PET-OMat-S (machine-learned potential) predicts that Ba3MoN3 [Cmcm, orthorhombic] has a volume of 23.3 Å³/atom.

DFT (r2SCAN) predicts that CsMg4SbAs2 [P4/mmm] has a volume of 28.9 Å³/atom.

MACE-MPA-0 (machine-learned potential) gives KNaO4PTl [I-4, tetragonal] a volume of 16.7 Å³/atom.

hybrid DFT (HSE06) gives In3GaAl4SbAs7 [Pm] (+3.6% biaxial strain in the (100) plane) a volume of 26.7 Å³/atom.

Stillinger-Weber (force field) predicts that Hg4ZnSe4Te [Imm2] (+2% biaxial strain in the (001) plane) has a volume of 28.6 Å³/atom.

GFN1-xTB (tight binding) predicts that Pb5SSe2Te2 [Imm2, orthorhombic] (ε_[010] = +1%, uniaxial) has a volume of 27.4 Å³/atom.

DFT (r2SCAN) gives CuInO5Sc2 [P3m1, trigonal] (under 6 GPa pressure) a volume of 11.6 Å³/atom.

rVV10 predicts that Cd2FeRh4Zn [P4/mmm, tetragonal] (remark: not the ground state) has a volume of 15.5 Å³/atom.

r2SCAN+rVV10 gives BP [P6_3/mmc, hexagonal] (under biaxial strain of -1.5% in the (0001) plane) a volume of 17.0 Å³/atom. In experiments on unstrained BP (F-43m), the volume is 11.77 Å³/atom (diffraction).

DFT-PBEsol predicts that Cd4SeTeS2 [Amm2] (+0.8% biaxial strain in the (100) plane) has a volume of 27.8 Å³/atom.

DFT-PBEsol gives Al6Cu3Pt [P3m1, trigonal] a volume of 15.0 Å³/atom.

WC gives Cd5S2Se3 [I4/mmm, tetragonal] (ε_[001] = -2.4%, uniaxial) a volume of 21.2 Å³/atom.

DFT-PBEsol gives In4Mn4Nb3Ta5 [I4mm, tetragonal] a volume of 16.6 Å³/atom.

MACE-MPA-0 (machine-learned potential) predicts that TiCu3Al [Cmcm] has a volume of 13.3 Å³/atom.

hybrid DFT (HSE06) gives LaLiCdAs2 [P3m1] (-0.75% biaxial strain in the (0001) plane) a volume of 23.7 Å³/atom.

vdW-DF2 predicts that Co4NbW [F-43m, cubic] has a volume of 13.1 Å³/atom.

PBE+U gives Cr5Fe2Li5O12 [C2, monoclinic] a volume of 9.4 Å³/atom.

PET-OMAD-S (machine-learned potential) gives Pt3V2 [Immm, orthorhombic] (under 3 GPa pressure) a volume of 13.9 Å³/atom.

DFT (r2SCAN) predicts that cubic perovskite CoLaO3 has a volume of 11.1 Å³/atom. When it is measured, the volume is 11.15 Å³/atom (diffraction).

DFT (r2SCAN) predicts that AlCuTi2 [Pmmm, orthorhombic] has a volume of 15.0 Å³/atom.

DFT (r2SCAN) gives CsTlCl3 [Pm-3m] a volume of 33.5 Å³/atom.

DFT-PBEsol predicts that PbHg2STe2 [P3m1] has a volume of 32.5 Å³/atom.

r2SCAN+D3(BJ) predicts that Pt4S7Se3Sn [P3m1, trigonal] (under 6 GPa pressure) has a volume of 17.9 Å³/atom.

r2SCAN+rVV10 gives CO2 [Cmce] (remark: doubtful) a volume of 13.5 Å³/atom. In experiments on CO2 (Pa-3), the volume is 14.82 Å³/atom (150 K, diffraction).